Relaxed structures from a DFT study of Ca on Si's site in ZrSiO4 (I41/amd)

They can include metastable forms and reference structures, such as a clean host or a free molecule. Learned potentials proposed many of the starting structures, and made any amorphous part.

A periodic cell (CaO168Si41Zr42, charge +3, atomic moments summing to 0.9 μB), relaxed in r2SCAN:
252
Lattice="-13.2452 0 5.988 -6.6226 -13.2452 0 3.3113 3.3113 14.9701" pbc="T T T"
O -4.53 -8.262 0.327
Si -3.304 -4.946 0.741
O -6.705 -10.29 0.891
O -9.964 -12.795 1.835
O -3.309 -6.173 1.815
O -3.307 -3.741 1.829
Si -6.62 -4.958 2.241
O -7.172 -12.417 2.262
Zr -3.33 -1.657 2.256
O -7.863 -8.255 2.64
Ca -5.67 -10.673 2.665
O -5.43 -8.373 2.668
O -1.208 -1.69 2.671
O -5.407 -1.632 2.68
O -7.743 -11.784 3.301
O -12.081 -11.576 3.311
O -7.836 -4.966 3.321
O -5.402 -4.975 3.318
Zr -10.062 -11.588 3.697
Si -6.679 -8.251 3.735
Zr -9.931 -4.96 3.742
Zr -3.316 -4.958 3.746
Si -6.63 -1.64 3.747
O -9.926 -9.512 4.149
O -3.331 -7.099 4.138
O -9.931 -7.063 4.154
O -9.94 -2.861 4.185
O -3.308 -2.864 4.165
O -3.298 -0.422 4.165
O -6.64 -9.615 4.667
O -13.261 -9.497 4.802
O -13.245 -7.063 4.807
O -6.628 -7.084 4.832
O -6.621 -2.864 4.813
O -6.64 -0.42 4.817
O -0.103 -0.428 4.875
Zr -13.286 -11.582 5.229
Si -9.922 -8.286 5.222
Zr -13.24 -4.985 5.211
Zr -6.627 -4.947 5.227
Si -3.299 -1.646 5.241
Si -9.94 -1.643 5.256
Zr -6.794 -11.634 5.486
O -11.198 -11.583 5.65
O -8.796 -11.567 5.593
O -4.534 -4.962 5.646
O -2.095 -4.958 5.642
O -17.861 -11.662 5.715
O -15.367 -11.557 5.686
O -11.159 -4.974 5.661
O -8.715 -4.968 5.66
O -15.343 -8.308 6.316
O -11.139 -8.283 6.298
O -8.69 -8.297 6.284
O -4.554 -8.316 6.283
O -2.079 -1.66 6.315
O -11.155 -1.643 6.349
O -8.719 -1.638 6.331
O -4.522 -1.637 6.304
Si -16.599 -11.617 6.707
Si -9.983 -11.574 6.725
Zr -13.224 -8.278 6.713
Si -9.937 -4.98 6.728
Si -3.313 -4.95 6.716
Zr -6.604 -1.655 6.731
Zr -6.626 -8.233 6.767
Zr -13.251 -1.792 6.779
O -13.167 -10.362 7.14
O -6.629 -3.739 7.141
O -6.722 -10.351 7.23
O -13.251 -6.208 7.15
O -6.63 -6.176 7.152
O -13.223 -3.78 7.166
O -6.563 0.444 7.15
O 0.012 0.459 7.241
O -16.694 -10.42 7.838
O -9.905 -10.357 7.785
O -9.93 -6.197 7.8
O -3.317 -6.175 7.776
O -9.95 -3.757 7.802
O -3.311 -3.729 7.786
O -9.946 0.451 7.843
O -3.265 0.45 7.778
Si -13.037 -11.579 8.186
Zr -9.93 -8.274 8.229
Zr -16.525 -8.212 8.208
Zr -3.308 -8.237 8.222
Si -13.245 -5.012 8.238
Si -6.633 -4.949 8.222
Zr -9.903 -1.708 8.238
Zr -3.295 -1.635 8.229
Si -6.587 -11.558 8.319
O -14.464 -8.32 8.649
O -12.023 -8.286 8.648
O -5.409 -8.271 8.649
O -7.816 -1.641 8.639
O -5.385 -1.628 8.649
O -7.84 -8.245 8.657
O -1.196 -1.642 8.657
O -12.039 -1.515 8.667
O -11.879 -11.584 9.297
O -14.239 -11.549 9.282
O -14.47 -4.982 9.294
O -12.025 -4.988 9.298
O -7.853 -4.946 9.292
O -5.41 -4.949 9.278
O 1.277 1.707 9.342
O -1.172 1.656 9.373
Zr -16.134 -11.661 9.643
Zr -9.843 -11.574 9.747
Si -13.238 -8.295 9.723
Si -6.624 -8.26 9.737
Zr -9.935 -4.983 9.732
Zr -3.317 -4.918 9.688
Si -6.601 -1.629 9.724
Si 0.023 -1.633 9.735
Si -13.253 -1.624 9.759
O -16.555 -9.564 10.122
O -3.318 -7.009 10.13
O -9.958 -2.875 10.143
O -3.303 -2.828 10.13
O -9.756 -0.457 10.131
O -3.28 -0.399 10.149
O -9.911 -9.491 10.153
O -9.944 -7.058 10.15
O -18.1 -11.83 10.547
O -13.227 -9.517 10.799
O -6.626 -9.48 10.811
O -13.256 -7.071 10.788
O -6.628 -7.035 10.795
O -13.205 -2.87 10.791
O -6.623 -2.844 10.795
O -6.607 -0.397 10.79
O 0.043 -0.411 10.808
Si -16.57 -8.326 11.201
Si -9.938 -8.272 11.227
Si -3.325 -8.224 11.201
Zr -13.242 -4.975 11.212
Zr -6.631 -4.944 11.204
Si -9.897 -1.66 11.223
Si -3.296 -1.619 11.22
Zr -6.481 1.663 11.275
Zr 0.043 1.675 11.287
O -15.337 -11.618 11.624
O -11.159 -4.966 11.641
O -8.723 -4.952 11.641
O -4.544 -4.857 11.583
O -2.088 -4.86 11.587
O -4.471 1.678 11.676
O -2.044 1.677 11.684
O 2.124 1.756 11.734
O -17.881 -11.224 11.877
O -15.35 -8.304 12.273
O -11.161 -8.282 12.294
O -8.722 -8.259 12.303
O -4.549 -8.226 12.269
O -8.699 -1.674 12.312
O -11.146 -1.582 12.26
O -4.521 -1.609 12.288
O -2.077 -1.62 12.293
Si -3.318 -4.836 12.63
Zr -13.249 -8.268 12.717
Zr -6.646 -8.262 12.719
Si -9.941 -4.954 12.716
Zr -13.234 -1.695 12.743
Zr -6.605 -1.651 12.726
Zr 0.007 -1.648 12.725
Si -16.448 -11.562 12.786
Si -3.255 1.685 12.755
O -13.248 -6.184 13.127
O -6.62 -6.172 13.133
O -13.236 -3.751 13.13
O -6.646 -3.729 13.13
O -13.248 -10.372 13.154
O -6.622 -10.355 13.174
O 0.035 0.449 13.174
O -6.608 0.455 13.154
O -3.323 -6.084 13.639
O -16.496 -10.346 13.821
O -9.908 -10.343 13.817
O -9.941 -6.169 13.792
O -9.952 -3.727 13.782
O -3.319 -3.672 13.756
O -9.926 0.442 13.783
O -3.288 0.466 13.818
Zr -3.367 -8.086 14.144
Zr -9.94 -8.254 14.221
Si -13.245 -4.971 14.206
Si -6.655 -4.949 14.197
Zr -9.916 -1.651 14.221
Zr -3.303 -1.608 14.227
Si -6.615 1.664 14.245
Si 0.014 1.67 14.245
O -14.472 -8.263 14.629
O -12.036 -8.271 14.637
O -5.405 -8.326 14.631
O -12.009 -1.645 14.635
O -7.836 -1.626 14.65
O -5.398 -1.635 14.646
O -1.209 -1.637 14.642
O -7.845 -8.246 14.653
O -14.468 -4.956 15.264
O -12.031 -4.958 15.282
O -7.863 -4.96 15.283
O -5.435 -4.925 15.263
O -7.84 1.658 15.316
O -5.398 1.672 15.309
O -1.207 1.663 15.314
O 1.232 1.673 15.329
Zr -3.362 -4.937 15.6
Si -13.256 -8.266 15.708
Si -6.614 -8.276 15.71
Zr -9.948 -4.948 15.71
Si -6.616 -1.631 15.722
Zr -3.31 1.676 15.732
Zr -9.903 1.694 15.797
O -16.556 -9.453 16.134
O -9.958 -9.482 16.146
O -9.964 -7.04 16.14
O -3.298 -2.859 16.137
O -9.928 -2.849 16.136
O -9.927 -0.396 16.163
O -3.307 -0.413 16.156
O -13.262 -9.482 16.791
O -6.588 -7.064 16.798
O -13.259 -7.046 16.781
O -13.226 -2.853 16.791
O -6.625 -2.856 16.79
O -6.619 -0.417 16.804
Si -9.992 -8.259 17.201
Zr -13.249 -4.946 17.194
Zr -6.64 -4.943 17.193
Si -9.928 -1.633 17.213
Zr -6.614 1.667 17.241
O -11.163 -4.954 17.63
O -8.719 -4.969 17.632
O -4.537 1.672 17.649
O -8.707 1.755 17.718
O -11.193 -8.263 18.292
O -15.355 -8.231 18.27
O -11.14 -1.643 18.296
O -8.711 -1.645 18.291
Zr -13.279 -8.27 18.683
Si -9.943 -4.966 18.697
Si -9.915 1.76 18.817
O -13.286 -6.192 19.137
O -13.232 -3.742 19.137
O -6.617 2.898 19.163
O -9.92 0.471 19.822
O -9.933 2.93 19.985
Si -13.253 -4.966 20.201
O -12.008 -1.644 20.643

A periodic cell (CaO64Si15Zr16, charge -2), relaxed in r2SCAN with forces of up to 0.23 eV/Å left:
96
Lattice="6.6226 -6.6226 5.988 6.6226 6.6226 5.988 -6.6226 -6.6226 5.988" pbc="T T T"
O -1.222 -1.598 2.675
O 1.223 -1.597 2.675
Si 0 -1.638 3.732
Zr 3.293 1.654 3.854
O 3.313 -2.874 4.178
O 3.35 -0.445 4.175
O 0 -2.881 4.785
O -0.003 -0.463 4.852
Zr 0.001 -4.97 5.24
Si 3.315 -1.654 5.239
O -4.508 -4.971 5.631
O 4.511 -4.965 5.635
O -2.088 -4.967 5.695
O 2.088 -4.969 5.696
O 4.565 1.656 5.712
O 2.114 1.661 5.892
O 2.096 -1.655 6.301
O 4.523 -1.625 6.307
Zr 6.622 -1.668 6.623
Zr 6.622 4.988 6.628
Si -3.331 -4.969 6.749
Si 3.331 -4.969 6.75
O 6.635 -3.585 6.75
Zr 0.001 -1.671 6.708
O 6.622 -6.338 6.762
Si 3.385 1.656 6.83
O 0 -6.177 7.13
O 0 -3.76 7.131
O 6.623 0.439 7.183
O 6.624 2.876 7.186
O -3.367 -6.192 7.805
O 3.37 -6.191 7.806
O -3.374 -3.747 7.806
O 3.371 -3.746 7.807
O 3.411 0.422 7.877
O 3.414 2.887 7.88
Zr -3.33 -8.261 8.235
Zr 3.33 -8.261 8.232
Si -0.001 -4.969 8.223
Ca 6.616 -4.95 8.235
Zr 3.33 -1.675 8.234
Si 6.623 1.657 8.244
O -1.232 -8.176 8.586
O 1.232 -8.176 8.588
O -1.232 -1.757 8.591
O 1.233 -1.758 8.591
O 5.401 -1.718 8.661
O 7.846 -1.714 8.66
O -1.219 -4.968 9.283
O 1.217 -4.968 9.284
O 5.415 1.654 9.337
O 7.831 1.654 9.337
Si -0.001 -8.203 9.636
Si 0 -1.729 9.639
O 5.243 -4.975 9.715
O 7.998 -4.991 9.709
Si 6.623 -1.677 9.718
Zr 3.326 -4.968 9.842
Zr 3.325 1.654 9.76
Zr 9.921 1.654 9.765
O 3.31 -9.495 10.167
O 3.278 -7.068 10.162
O 3.277 -2.869 10.161
O 9.965 -2.869 10.161
O 3.311 -0.441 10.165
O 9.938 -0.44 10.167
O -0.004 -9.476 10.57
O 0.002 -0.457 10.577
O -0.001 -7.024 10.755
O 0 -2.908 10.758
O 6.626 -2.859 10.831
O 6.622 -0.435 10.772
Zr 0.001 -11.589 11.139
Si 3.309 -8.276 11.228
Zr -0.002 -4.965 11.228
Si 3.308 -1.66 11.228
Si 9.937 -1.66 11.228
Zr 6.624 -4.972 11.315
O 2.057 -4.967 11.699
O 4.51 -4.968 11.884
O 4.527 -8.279 12.292
O 2.1 -8.243 12.294
O 2.1 -1.689 12.295
O 4.528 -1.661 12.288
O 8.718 -1.659 12.289
O 11.147 -1.691 12.293
Zr 6.624 -1.645 12.691
Si 3.236 -4.968 12.819
O 6.625 -6.219 13.194
O 6.623 -3.718 13.193
O 3.208 -6.2 13.868
O 3.209 -3.736 13.868
Zr 3.293 -8.298 14.224
Si 6.623 -4.968 14.222
O 5.372 -4.969 15.25
O 7.874 -4.967 15.251

A periodic cell (CaO64Si15Zr16, charge -2), relaxed in r2SCAN with forces of up to 0.18 eV/Å left:
96
Lattice="6.6226 -6.6226 5.988 6.6226 6.6226 5.988 -6.6226 -6.6226 5.988" pbc="T T T"
O 1.234 -1.656 2.677
O -1.21 -1.541 2.663
Si 0.01 -1.636 3.728
Zr 3.129 1.656 3.761
O 3.347 -2.879 4.194
O 3.302 -0.439 4.165
O -0.017 -2.882 4.779
O 0.022 -0.466 4.851
Zr 0.002 -4.967 5.236
Si 3.322 -1.648 5.239
O -4.441 -4.972 5.55
O -2.062 -4.967 5.689
O 2.115 -4.967 5.69
O 4.592 -4.965 5.736
O 4.52 1.656 5.675
O 2.084 1.656 5.773
O 2.105 -1.674 6.308
O 4.533 -1.633 6.308
Zr 6.646 -1.689 6.633
Zr 6.645 5.005 6.636
Si -3.322 -4.967 6.724
Zr 0.002 -1.666 6.705
O 6.891 -6.33 6.797
Si 3.329 -4.968 6.761
O 6.909 -3.596 6.789
Si 3.333 1.655 6.769
O -0.001 -6.176 7.131
O 0 -3.758 7.132
O 6.605 0.435 7.179
O 6.605 2.878 7.179
O -3.373 -6.193 7.778
O 3.387 -6.183 7.826
O 3.39 -3.754 7.828
O -3.373 -3.741 7.776
O 3.359 0.426 7.83
O 3.359 2.883 7.831
Ca 6.119 -4.952 8.102
Zr -3.334 -8.263 8.231
Zr 3.324 -8.265 8.229
Si -0.055 -4.967 8.225
Zr 3.325 -1.67 8.23
Si 6.63 1.657 8.235
O -1.236 -8.181 8.588
O 1.228 -8.197 8.602
O 5.415 -1.776 8.648
O -1.235 -1.75 8.591
O 1.229 -1.736 8.603
O 7.858 -1.653 8.666
O -1.281 -4.967 9.272
O 1.166 -4.967 9.289
O 5.413 1.656 9.319
O 7.831 1.656 9.34
O 7.811 -4.967 9.506
Si -0.012 -8.213 9.646
Si -0.01 -1.72 9.648
Si 6.633 -1.676 9.715
Zr 3.345 1.655 9.722
O 5.143 -4.979 9.833
Zr 9.941 1.656 9.778
Zr 3.227 -4.968 9.902
O 3.336 -9.491 10.146
O 3.339 -0.445 10.144
O 3.262 -7.07 10.157
O 3.264 -2.866 10.157
O 9.925 -2.871 10.151
O 9.971 -0.432 10.183
O -0.04 -9.481 10.599
O -0.034 -0.452 10.602
O -0.005 -7.03 10.758
O -0.005 -2.903 10.759
O 6.641 -2.848 10.836
O 6.605 -0.43 10.766
Zr 0.097 -11.589 11.146
Si 3.32 -8.276 11.221
Zr -0.073 -4.966 11.224
Si 3.32 -1.659 11.22
Si 9.944 -1.663 11.227
Zr 6.588 -4.969 11.273
O 2.02 -4.966 11.726
O 4.496 -4.966 11.97
O 4.537 -8.273 12.284
O 2.117 -8.212 12.287
O 2.115 -1.717 12.286
O 4.536 -1.662 12.284
O 11.156 -1.679 12.296
O 8.726 -1.639 12.294
Zr 6.624 -1.646 12.692
Si 3.2 -4.966 12.852
O 6.634 -6.217 13.186
O 6.633 -3.716 13.186
O 3.178 -6.197 13.9
O 3.178 -3.736 13.9
Zr 3.29 -8.293 14.219
Si 6.611 -4.967 14.212
O 7.87 -4.966 15.239
O 5.376 -4.968 15.262

A periodic cell (CaO64Si15Zr16, charge +4), relaxed in HSE06 with forces of up to 0.22 eV/Å left:
96
Lattice="6.6226 -6.6226 5.988 6.6226 6.6226 5.988 -6.6226 -6.6226 5.988" pbc="T T T"
O -1.212 -1.617 2.582
O 1.184 -1.517 2.62
Zr 3.736 1.501 3.611
Si -0.032 -1.603 3.711
O 3.262 -2.921 4.129
O 3.455 -0.507 4.105
O 1.786 1.395 4.561
O -0.003 -2.851 4.752
O -0.132 -0.42 4.824
Zr -0.001 -4.937 5.197
Si 3.308 -1.703 5.201
O 4.514 -5.074 5.578
O -2.128 -4.958 5.633
O 2.093 -5.006 5.623
O 4.516 1.594 5.598
O -4.626 -5.051 5.685
O 4.512 -1.708 6.29
O 2.074 -1.615 6.258
Si -3.352 -5.024 6.673
Si 3.328 -5.006 6.685
Zr -0.006 -1.667 6.704
Zr 6.553 -1.539 6.685
Zr 6.604 4.813 6.727
Si 3.403 1.653 6.759
O 0.05 -6.178 7.116
O 6.363 -4.119 7.107
O 0.088 -3.733 7.091
O 6.607 0.449 7.116
O 6.625 2.834 7.133
O -3.292 -6.212 7.795
O 3.353 -6.203 7.786
O -3.427 -3.836 7.813
O 3.325 -3.778 7.752
O 3.303 0.418 7.77
O 3.371 2.859 7.808
O 6.11 -5.288 7.965
Si 0.185 -4.95 8.136
Zr -3.306 -8.357 8.198
Zr 3.292 -8.291 8.209
Zr 3.268 -1.682 8.206
Si 6.604 1.632 8.232
O -1.212 -8.281 8.621
O 1.208 -8.292 8.638
O 7.764 -1.69 8.61
O 5.371 -1.613 8.6
O -1.215 -1.657 8.669
O 1.197 -1.611 8.652
Ca 7.745 -3.905 8.801
O -1 -4.9 9.248
O 5.559 -4.887 9.183
O 1.327 -4.98 9.266
O 5.386 1.639 9.286
O 7.82 1.615 9.287
Zr 3.321 -4.99 9.643
Si -0.008 -8.278 9.708
Si 6.533 -1.589 9.722
Zr 3.305 1.634 9.713
Zr 9.895 1.607 9.718
Si 0.002 -1.626 9.753
O 3.285 -9.521 10.134
O 3.322 -7.077 10.136
O 9.872 -2.972 10.077
O 3.31 -2.897 10.103
O 3.291 -0.453 10.132
O 9.899 -0.52 10.098
O 6.641 -2.922 10.676
O -0.023 -9.469 10.837
O -0.024 -7.037 10.768
O 0.022 -2.889 10.788
O 6.573 -0.428 10.813
O -0.014 -0.443 10.912
Zr -0.055 -11.559 11.06
Si 3.283 -8.304 11.21
Zr 0.094 -4.963 11.197
Si 3.296 -1.684 11.196
Si 9.908 -1.746 11.18
Zr 6.448 -5.008 11.403
O 2.072 -4.993 11.624
O 4.455 -4.966 11.57
O 8.593 -4.645 11.848
O 11.143 -1.739 12.244
O 2.06 -8.31 12.297
O 4.501 -8.326 12.308
O 2.081 -1.692 12.289
O 4.521 -1.696 12.27
O 8.702 -1.7 12.275
Si 3.269 -4.982 12.701
Zr 6.617 -1.635 12.723
O 6.492 -3.739 13.143
O 6.582 -6.177 13.156
O 3.31 -6.203 13.761
O 3.28 -3.783 13.774
Zr 3.369 -8.237 14.185
Si 6.591 -4.944 14.212
O 5.378 -4.976 15.272
O 7.819 -4.927 15.257

A periodic cell (CaO64Si15Zr16, charge +3, net moment 1 μB), relaxed in HSE06:
96
Lattice="6.6226 -6.6226 5.988 6.6226 6.6226 5.988 -6.6226 -6.6226 5.988" pbc="T T T"
O -1.219 -1.695 2.622
O 1.178 -1.531 2.628
Zr 3.707 1.54 3.608
Si -0.027 -1.63 3.733
O 3.269 -2.902 4.119
O 3.417 -0.487 4.098
O 1.764 1.433 4.554
O 0.016 -2.873 4.772
O -0.112 -0.445 4.856
Zr 0.016 -4.946 5.185
Si 3.292 -1.685 5.195
O 4.538 -5.05 5.627
O 2.111 -4.983 5.636
O -2.103 -4.947 5.643
O 4.497 1.596 5.599
O -4.585 -5.066 5.668
O 4.493 -1.679 6.272
O 2.068 -1.623 6.268
Zr 6.571 -1.675 6.593
Si -3.333 -5.013 6.673
Si 3.34 -4.997 6.707
Zr -0.003 -1.665 6.741
Zr 6.598 4.814 6.732
O 6.571 -3.691 6.85
Si 3.391 1.656 6.762
O 0.052 -6.156 7.085
O 0.085 -3.724 7.106
O 6.616 0.424 7.114
O 6.617 2.824 7.14
O -3.311 -6.196 7.796
O 3.322 -6.202 7.797
O -3.453 -3.829 7.815
O 3.353 -3.784 7.791
O 3.285 0.423 7.77
O 3.366 2.861 7.808
Si 0.161 -4.947 8.138
Zr -3.316 -8.342 8.189
Zr 3.301 -8.286 8.202
Zr 3.291 -1.681 8.203
Si 6.61 1.596 8.223
O 6.088 -5.786 8.268
O -1.225 -8.163 8.543
O 1.212 -8.199 8.562
Ca 7.583 -4.037 8.643
O 7.802 -1.758 8.626
O 5.369 -1.643 8.599
O -1.213 -1.628 8.684
O 1.201 -1.602 8.677
O -1.029 -4.909 9.24
O 5.533 -5.166 9.272
O 1.3 -4.98 9.27
O 5.393 1.619 9.288
O 7.827 1.611 9.289
Si -0.014 -8.173 9.611
Zr 3.268 -4.995 9.674
Si 6.552 -1.635 9.69
Zr 3.304 1.632 9.719
Zr 9.914 1.614 9.739
Si 0 -1.589 9.782
O 3.278 -9.517 10.131
O 3.343 -7.078 10.133
O 9.944 -2.964 10.089
O 3.302 -2.906 10.114
O 3.297 -0.458 10.125
O 9.904 -0.508 10.108
O -0.039 -9.415 10.619
O 6.59 -2.984 10.636
O -0.02 -6.997 10.725
O 0.005 -2.875 10.802
O 6.599 -0.467 10.788
O -0.012 -0.423 10.955
Zr -0.037 -11.415 11.152
Si 3.307 -8.302 11.209
Zr 0.069 -4.971 11.228
Si 3.289 -1.685 11.192
Si 9.925 -1.738 11.179
Zr 6.448 -5.013 11.445
O 2.067 -4.988 11.628
O 4.447 -4.971 11.593
O 8.585 -4.631 11.845
O 8.701 -1.726 12.245
O 2.089 -8.271 12.279
O 4.516 -8.34 12.315
O 2.081 -1.689 12.293
O 4.518 -1.693 12.252
O 11.139 -1.713 12.271
Si 3.259 -4.982 12.715
Zr 6.616 -1.62 12.674
O 6.587 -6.16 13.194
O 6.492 -3.719 13.17
O 3.309 -6.198 13.777
O 3.279 -3.776 13.78
Zr 3.342 -8.244 14.194
Si 6.591 -4.923 14.256
O 5.371 -4.956 15.299
O 7.836 -4.907 15.273

A periodic cell (CaO64Si15Zr16, charge +2), relaxed in HSE06 with forces of up to 0.36 eV/Å left:
96
Lattice="6.6226 -6.6226 5.988 6.6226 6.6226 5.988 -6.6226 -6.6226 5.988" pbc="T T T"
O -1.198 -1.598 2.611
O 1.196 -1.613 2.634
O 1.413 1.339 3.626
Si -0.011 -1.638 3.732
Zr 3.398 1.535 3.899
O 3.289 -2.945 4.159
O 3.377 -0.533 4.175
O -0.011 -2.885 4.774
O -0.084 -0.471 4.846
Zr 0.004 -4.961 5.246
Si 3.28 -1.735 5.24
O 4.455 -5.15 5.528
O -2.175 -4.994 5.615
O 2.058 -5.002 5.64
O 4.626 1.615 5.718
O 2.193 1.655 5.816
O -4.753 -4.989 5.989
O 2.066 -1.683 6.313
O 4.492 -1.665 6.316
Si 3.297 -5.017 6.688
Zr -0.015 -1.656 6.727
Zr 6.516 -1.484 6.683
Si -3.3 -5.051 6.764
Si 3.429 1.64 6.815
Zr 6.624 4.809 6.757
O 5.977 -3.928 6.967
O -0.018 -6.184 7.145
O -0.03 -3.748 7.142
O 6.661 0.464 7.132
O 6.652 2.849 7.15
O 3.283 -3.776 7.743
O -3.222 -6.256 7.828
O 3.304 -6.204 7.805
O -3.273 -3.804 7.837
O 5.813 -5.114 7.852
O 3.398 0.418 7.873
O 3.441 2.865 7.868
Ca 7.769 -3.928 8.117
Zr -3.292 -8.32 8.221
Zr 3.299 -8.285 8.236
Si 0.004 -4.966 8.213
Zr 3.274 -1.691 8.24
Si 6.645 1.647 8.242
O -1.205 -8.316 8.631
O 7.787 -1.706 8.595
O 5.388 -1.601 8.63
O 1.219 -8.285 8.653
O -1.201 -1.599 8.697
O 1.208 -1.605 8.684
O 5.419 -4.779 9.119
O -1.166 -4.965 9.331
O 1.235 -4.959 9.277
O 5.434 1.638 9.307
O 7.858 1.63 9.289
Si -0.003 -8.274 9.709
Zr 3.291 -4.984 9.679
Si 6.586 -1.629 9.724
Zr 3.36 1.634 9.714
Zr 9.914 1.61 9.676
Si 0.015 -1.603 9.777
O 3.295 -2.875 10.112
O 9.911 -2.91 10.14
O 9.885 -0.49 10.103
O 3.281 -9.534 10.172
O 3.294 -7.096 10.157
O 3.26 -0.433 10.189
O 6.671 -2.904 10.715
O -0.028 -9.462 10.829
O -0.011 -7.044 10.78
O 0.019 -2.861 10.809
O 6.622 -0.438 10.804
O 0.004 -0.424 10.936
Zr -0.097 -11.545 11.053
Si 3.272 -8.315 11.24
Zr 6.789 -5.019 11.195
Zr 0.068 -4.949 11.167
Si 3.3 -1.68 11.223
Si 9.926 -1.692 11.214
O 4.583 -4.973 11.525
O 2.135 -4.975 11.614
O 2.042 -8.367 12.319
O 4.496 -8.312 12.323
O 2.087 -1.69 12.312
O 4.537 -1.705 12.272
O 8.727 -1.677 12.311
O 11.163 -1.671 12.277
Si 3.397 -4.977 12.649
Zr 6.626 -1.666 12.705
O 6.679 -6.193 13.128
O 6.686 -3.742 13.105
O 3.358 -6.2 13.735
O 3.357 -3.782 13.753
Zr 3.391 -8.248 14.224
Si 6.682 -4.956 14.163
O 5.438 -4.962 15.22
O 7.86 -4.946 15.302

A periodic cell (CaO64Si15Zr16, charge +1, net moment 1 μB), relaxed in HSE06:
96
Lattice="6.6226 -6.6226 5.988 6.6226 6.6226 5.988 -6.6226 -6.6226 5.988" pbc="T T T"
O -1.209 -1.679 2.646
O 1.189 -1.606 2.645
O 1.421 1.291 3.709
Si -0.011 -1.664 3.751
Zr 3.383 1.556 3.912
O 3.291 -2.926 4.151
O 3.364 -0.52 4.162
O 0.009 -2.909 4.789
O -0.088 -0.506 4.88
Zr 0.012 -4.965 5.233
Si 3.262 -1.715 5.233
O 4.485 -5.102 5.577
O -2.158 -4.963 5.641
O 2.079 -4.966 5.653
O 4.616 1.625 5.725
O -4.701 -4.997 5.905
O 2.188 1.686 5.859
O 2.054 -1.693 6.32
O 4.463 -1.606 6.298
Zr 6.529 -1.606 6.553
Si 3.318 -4.999 6.709
O 6.24 -3.592 6.723
Si -3.314 -5.026 6.766
Zr -0.019 -1.655 6.765
Si 3.433 1.651 6.839
Zr 6.614 4.831 6.764
O -0.022 -6.157 7.112
O 6.656 0.441 7.129
O -0.027 -3.732 7.154
O 6.649 2.849 7.163
O -3.254 -6.239 7.82
O 3.256 -6.198 7.805
O 3.359 -3.778 7.787
O -3.37 -3.798 7.855
O 3.393 0.429 7.891
O 3.454 2.875 7.886
O 5.88 -5.718 8.1
Zr -3.302 -8.302 8.212
Zr 3.306 -8.279 8.224
Si -0.009 -4.957 8.209
Ca 7.604 -4.045 8.18
Zr 3.296 -1.672 8.24
Si 6.643 1.613 8.234
O -1.216 -8.206 8.547
O 1.229 -8.153 8.548
O 7.805 -1.768 8.594
O 5.37 -1.627 8.629
O -1.211 -1.582 8.711
O 1.205 -1.593 8.706
O 5.445 -5.199 9.208
O -1.184 -4.954 9.317
O 1.221 -4.95 9.277
O 5.437 1.621 9.319
O 7.86 1.621 9.293
Si 0.007 -8.155 9.59
Zr 3.256 -4.992 9.7
Si 6.585 -1.661 9.685
Zr 3.339 1.64 9.742
Zr 9.93 1.621 9.691
Si 0.004 -1.561 9.803
O 3.312 -7.088 10.148
O 3.29 -2.886 10.118
O 9.952 -2.904 10.148
O 9.887 -0.477 10.112
O 3.271 -9.52 10.165
O 3.264 -0.437 10.189
O 0.041 -9.4 10.573
O -0.016 -6.993 10.722
O 6.627 -2.962 10.66
O 0.004 -2.841 10.824
O 6.642 -0.473 10.781
O -0.006 -0.397 10.971
Zr -0.083 -11.395 11.112
Si 3.292 -8.304 11.233
Zr 0.051 -4.942 11.201
Si 3.288 -1.684 11.217
Si 9.937 -1.683 11.209
Zr 6.787 -5.047 11.251
O 4.568 -4.975 11.549
O 2.126 -4.972 11.622
O 2.068 -8.308 12.293
O 4.504 -8.33 12.329
O 2.083 -1.693 12.316
O 4.53 -1.704 12.251
O 8.723 -1.704 12.275
O 11.154 -1.651 12.298
Si 3.383 -4.975 12.666
Zr 6.623 -1.654 12.657
O 6.669 -3.721 13.121
O 6.667 -6.176 13.157
O 3.353 -6.196 13.75
O 3.345 -3.772 13.759
Zr 3.347 -8.261 14.217
Si 6.671 -4.932 14.194
O 5.423 -4.935 15.237
O 7.874 -4.934 15.291
